formula & space group & system & functional & result & experiment \\
\hline
AsFe$_2$PSr & I4mm, no. 107 & - & r2SCAN & a 3.843 Å; cell length c 11.60 Å & - \\
AgAl$_5$ & P4/mmm, no. 123 & Ga on the Al site (site 1 of 3), 1/20 substitution & r2SCAN & a 2.873 Å; cell length c 11.77 Å; average bond length at the dopant site (12 nearest neighbors) 2.842 Å; relative variation of the volume per atom 0.120 % & - \\
Pt$_2$S$_3$Se$_5$V$_2$ & Cm, no. 8 & Cl on the S site (site 2 of 3), 1/6 substitution & r2SCAN+D3(BJ) & a 23.73 Å; cell length b 3.534 Å; cell length c 5.948 Å; average bond length at the dopant site (3 nearest neighbors) 2.502 Å; relative variation of the volume per atom 0.899 % & - \\
IrLa$_2$Mg$_4$Rh & Amm2, no. 38 & - & r2SCAN & a 8.408 Å; cell length b 4.241 Å; cell length c 10.29 Å; density ρ 6.066 g/cm3; mean nearest-neighbour distance 2.790 Å; minimum interatomic distance 2.745 Å & - \\
Mo$_3$Pd$_{13}$ & Amm2, no. 38 & Ni on the Pd site (site 1 of 7), 1/26 substitution & r2SCAN & a 7.638 Å; cell length b 7.887 Å; cell length c 7.860 Å; average bond length at the dopant site (12 nearest neighbors) 2.720 Å; relative variation of the volume per atom -0.801 % & - \\
Ga6PAs5 & C2 & - & HSE06 & a 12.62 Å; cell length b 5.644 Å; cell length c 7.985 Å; density ρ 5.070 g/cm3; mean nearest-neighbour distance 2.423 Å; cell angle beta (conventional cell) 108.4 ° & - \\
PaP2 & P4/nmm & W substituting for Pa, 1 in 8 & r2SCAN & a 3.812 Å; cell length c 7.824 Å; average bond length at the dopant site (9 nearest neighbors) 2.639 Å; relative variation of the volume per atom -3.143 % & - \\
BrOY & P4/nmm, no. 129 & - & PBEsol & a 3.805 Å; cell length c 8.383 Å; density ρ 5.056 g/cm3; mean nearest-neighbour distance 2.522 Å; average distance between Y and its 4 nearest neighbours 2.210 Å & a = 3.845, c = 8.255 Å \\
Co$_4$Ni$_2$TaTi & Pmm2, no. 25 & - & PBEsol & a 3.580 Å; cell length b 3.618 Å; cell length c 7.059 Å; density ρ 10.57 g/cm3; mean nearest-neighbour distance 2.498 Å; average distance between Ta and its 12 nearest neighbours 2.541 Å & - \\
Ge$_3$NiY$_2$ & P6/mmm, no. 191 & - & r2SCAN & a 8.151 Å; cell length c 4.085 Å & - \\
Ge$_2$IrNi$_3$ & Pmc2$_1$, no. 26 & - & r2SCAN & a 3.781 Å; cell length b 7.208 Å; cell length c 5.455 Å & - \\
U3Pd3Sb4 & I-43d & - & PBEsol & a 9.586 Å & a = 9.684 Å \\
Br$_4$CaTl$_2$ & C2/m, no. 12 & - & HSE06 & a 14.59 Å; cell length b 4.311 Å; cell length c 9.261 Å; density ρ 4.979 g/cm3; mean nearest-neighbour distance 3.005 Å; cell angle beta (conventional cell) 118.4 ° & - \\
Hf$_2$SiZn & P$\bar{1}$, no. 2 & Pb on the Si site, 1/8 substitution & r2SCAN & a 3.750 Å; cell length b 5.361 Å; cell length c 7.640 Å; average bond length at the dopant site (9 nearest neighbors) 2.868 Å; relative variation of the volume per atom 2.285 % & - \\
Cu$_2$Ta & P6/mmm, no. 191 & - & r2SCAN & a 4.238 Å; cell length c 2.596 Å & - \\
CoO$_6$Sr$_2$Ta & Fm$\bar{3}$m, no. 225 & Ir on the Co site, 1/4 substitution & r2SCAN & a 7.928 Å; average bond length at the dopant site (6 nearest neighbors) 1.997 Å; relative variation of the volume per atom 6.414 % & - \\